Calculated properties

In experiments on Au2Al (phase not stated), the band gap is 0 eV (metallic, no gap).
Q: What does OFR2 give for MoSi2-type Au$_2$Al in I4/mmm?
A: The calculated E$_g$ is 0.0 eV.

Q: What does SCAN+rVV10 give for tetragonal CuScTe$_2$ in I-42d?
A: The calculated E$_g$ is 1.2 eV.

Q: What does DFT-r2SCAN give for cubic LaCu$_4$In in F-43m (+1% (001) biaxial strain) (remark: doubtful: the gap is so narrow that the bands may be crossed or inverted)?
A: The calculated E$_g$ is 0.0 eV.

In experiments on NbN (Fm-3m), the band gap is 0 eV (a metal, no gap).
Q: What does HSEsol give for WC-type niobium nitride?
A: The calculated E$_g$ is 0.0 eV.

Q: What does DFT-PBEsol give for orthorhombic In$_2$Ga$_2$AlAs$_5$ in Imm2 (remark: doubtful: the gap is so narrow that the bands may be crossed or inverted)?
A: The calculated E$_g$ is 0.1 eV.

Task: estimate the HSE03+SOC result for monoclinic ordered Zr$_{0.5}$Ti$_{0.5}$Te$_2$ in P2/m (uniaxial strain ε = -3% along [001]).
Answer: calculated E$_g$ 0.0 eV

Task: estimate the DFT-r2SCAN result for GaAl3Sb3As in Pmm2 (+1.5% biaxial strain in the (100) plane, other dimensions held).
Answer: calculated E$_g$ 0.8 eV

Task: estimate the DFT-HSE06 result for tetragonal In$_2$SnS in I-42d (-1.5% (001) biaxial strain).
Answer: calculated E$_g$ 0.3 eV

Q: What does DFT-HSE06 give for tetragonal ordered Sc$_{0.75}$Ga$_{0.25}$N in I4/mmm (at a pressure of 5 GPa)?
A: The calculated E$_g$ is 1.6 eV.

Measurements on PtAl (P213) find a band gap of 0 eV (a metal, no gap).
Q: What does DFT-PBEsol give for tetragonal PtAl in P4/nmm?
A: The calculated E$_g$ is 0.0 eV.

Q: What does GW (G₀W₀@HSE06) give for trigonal Sn$_2$PtS$_3$Se$_3$ in P3m1 (at a pressure of 2 GPa)?
A: The calculated E$_g$ is 0.9 eV.

Q: What does M06-SX give for LuScNb2O8 in I-4m2 (on the lattice of LuScV2O8)?
A: The calculated E$_g$ is 6.3 eV.